| compound | space group | system | expt. | method | remark | result |
|---|---|---|---|---|---|---|
| trigonal Al2Ga | #164 | - | - | WC | doubtful: the k-mesh, or the interpolation on it, may be too coarse | density of states within about 0.2 eV of the Fermi level 0.387 states/eV per atom |
| trigonal Sn8Pd3Au5 | #164 | - | - | PBE | - | density of states within about 0.4 eV of the Fermi level 0.374 states/eV per atom |
| trigonal Sc2Ge2Te5 | #164 | uniaxially strained by +3% along [1-100] | - | LDA | - | computed smallest direct gap 0.588 eV |
| cubic BiAgLi2 | #216 | - | volume = 19.10 Å³/atom (diffraction) | PET-OMat-S (machine-learned potential) | - | volume 20.1 Å³ per atom |
| monoclinic SnSiO4 | #3 | - | - | PBEsol | - | electron effective mass 0.46 electron masses |
| Si3H | - | atomically thin sheet | - | PET-MAD-S 1.6 (machine-learned potential) | - | lowest optical phonon at the zone centre (negative if imaginary) 70.38 cm⁻¹ |
| tetragonal dysprosium oxide telluride | #139 | - | volume = 19.09 Å³/atom (diffraction) | PBE | - | volume 19.8 Å³ per atom |
| rhombohedral Sn2CdMgO6 | #146 | biaxial ε∥ = +1%, (0001) plane | - | PBEsol | - | strain normal to the (0001) plane -0.883 % |
| beta-Si3N4 | P63/m | -0.5% biaxial strain in the (10-10) plane | unstrained Si3N4 (γ, spinel, Fd-3m): band gap = 5.05 eV | PBE+D3(BJ) | - | computed smallest direct gap 4.446 eV |
| cubic indium digermanate | - | biaxial ε∥ = +2%, (001) plane | unstrained In2Ge2O7 (C2/m): band gap = 4.43 eV | r2SCAN | - | computed band gap 1.66 eV |
| monoclinic Al2GaInO6 | #8 | - | - | LDA | - | formation energy -2.69 eV per atom |
| La2NiAlO6 | P4/mmm | - | - | PBEsol | doubtful | magnetic moment 0.04 μB per atom |
| orthorhombic ZnMgO2 | #26 | - | - | PBEsol | - | volume 11.8 Å³ per atom |
| cubic elemental manganese | #225 | - | Mn (I-43m): volume = 12.20 Å³/atom (diffraction) | MEAM (force field) | - | volume 12.5 Å³ per atom |
| tetragonal PdCs2I6 | #139 | - | - | PBEsol | without LO-TO splitting | highest zone-center phonon 211 cm⁻¹ |
| rutile molybdenum(IV) oxide | - | - | - | LDA | - | density of states within about 0.2 eV of the Fermi level 0.295 states/eV per atom |